| compound | space group | system | experiment | functional | remark | result |
|---|---|---|---|---|---|---|
| tetragonal ordered In₀.₅Al₀.₅P | P4̄m2 | cadmium atom occupying an aluminum lattice site, substituted fraction x = 1/8 | - | PBEsol | - | lattice parameter a 4.023 angstrom; cell length c 5.688 angstrom; doped-site bond distance d_avg, averaged over the 4 nearest neighbours 2.528 angstrom; per-atom volume change ΔV/V0 1.161 % |
| Heusler SnNi₂Li(110) surface | - | 4.2-Å-thick slab | - | PBE | - | specific surface energy 0.9 J/m² |
| monoclinic HfCl₄ | P2/c | - | - | PBE+D3(BJ) | - | average distance between Hf and its 6 nearest neighbours 2.485 angstrom |
| Heusler SnTiRu₂(110) surface | Fm3̄m | 6.6-Å-thick slab | - | r²SCAN | doubtful | mean density of states in a window of roughly ±0.2 eV centred on EF 0.695 states/eV per atom |
| LaNbO4 | I41/a | - | LaNbO4 (C2/c): optical gap = 4.35 eV (from a fit that allows for excitons, at an unstated temperature, by diffuse reflectance, on a powder) | SCAN | - | calculated min. direct gap 4.720 eV |
| MoSe₂ | - | phosphorus atom occupying a selenium lattice site in a sheet, P doping level: 12.5% | - | PBEsol | doubtful: the moment doesn't fit the electron count, so bands are partly filled on this k-mesh | net μ_spin per cell 0.875 Bohr magnetons; maximum local spin moment 0.162 Bohr magnetons |
| orthorhombic NiPtV(010) surface | Imm2 | 11.0-Å-thick slab | - | PBE | - | average nearest-neighbor distance 2.539 angstrom; film thickness measured between the outermost atomic centers 9.176 angstrom; min. internuclear distance 2.477 angstrom |
| rhombohedral InSc₂YN₄ | R3m | neutral vacant yttrium site, 32 atoms per supercell, pure elements as reference | - | MACE-MPA-0 (machine-learned potential) | - | E_form 5.8 eV |
| tetragonal PtS | P4₂/mmc | chlorine atom occupying a sulfur lattice site, substituted fraction x = 1/16 | - | PBEsol | - | ΔE_sub 1.7 eV |
| rhombohedral GaInSSe | R3m | isolated sheet, 2-layer slab | - | PBE+D3(BJ) | - | cleavage energy Ecl 0.3 J/m² |
| monoclinic SnPb₂HgS₄ | P2/m | - | - | PBE | - | E_form -0.4 eV per atom |
| orthorhombic CoFe₃(010) surface | Cmmm | 6.0-Å-thick slab | - | r²SCAN | - | magnetization M 2.6 Bohr magnetons per atom |
| Sn₄Au | - | (001) surface slab, around 10 angstroms thick, outermost tin swapped out for gallium | - | rev-vdW-DF2 | - | mean density of states in a window of roughly ±0.2 eV centred on EF 0.489 states/eV per atom |
| triclinic GaAlO₃ | P1̄ | indium atom occupying an aluminum lattice site, substituted fraction x = 1/6 | - | PBEsol | - | lattice parameter a 3.040 angstrom; lattice parameter b 5.798 angstrom; cell length c 6.276 angstrom; doped-site bond distance d_avg, averaged over the 4 nearest neighbours 2.015 angstrom; per-atom volume change ΔV/V0 3.259 % |
| double perovskite WMgBa₂O₆ | Fm3̄m | neutral magnesium self-interstitial, 30 atoms per supercell, pure elements as reference | - | PBEsol | doubtful | E_form 4.0 eV |
| Al3InSb2As2 | Cmm2 | - | - | PBE | - | theoretical density 4.343 g cm⁻³; average nearest-neighbor distance 2.587 angstrom; lattice parameter a 8.581 angstrom; lattice parameter b 8.622 angstrom; cell length c 6.089 angstrom; average distance between Sb and its 4 nearest neighbours 2.702 angstrom |